DFT results

Crystal, Symmetry, Functional, Volume [Å³ per atom], experiment
layered LiO2V, -, BLYP, 9.2, -
trirutile cobalt(II) tantalate, -, r²SCAN+D3, 11.5, volume 11.43 Å³/atom (diffraction)
ceria (CeO2), Fm-3m, AM05, 13.2, volume 13.20 Å³/atom (diffraction)
orthorhombic CdCsGdSe3, "Cmcm, no. 63", r²SCAN0, 32.5, "volume 31.48 Å³/atom (153 K, diffraction)"
chalcopyrite zinc tin diarsenide, -, vdW-DF2, 28.8, volume 25.04 Å³/atom (diffraction)
tetragonal zinc difluoride, -, rVV10, 12.1, volume 11.56 Å³/atom (diffraction)
rocksalt cadmium(II) oxide, -, DFT (PBEsol), 12.9, volume 12.94 Å³/atom (diffraction)
monoclinic BGSe, "Pc, no. 7", hybrid DFT (HSE06), 27.1, "volume 26.01 Å³/atom (93 K, diffraction)"
tetragonal Br5CsPb2, -, rev-vdW-DF2, 33.7, -
A15 V3Sn, Pm-3n, vdW-DF3-opt2, 14.9, volume 14.99 Å³/atom (diffraction)
orthorhombic chromium carbonyl, "Pnma, no. 62", r²SCANh, 15.5, "volume 14.88 Å³/atom (11 K, diffraction)"
cubic cesium trichlorostannate, "Pm-3m, no. 221", HSE06+D3, 33.6, volume 33.35 Å³/atom (diffraction)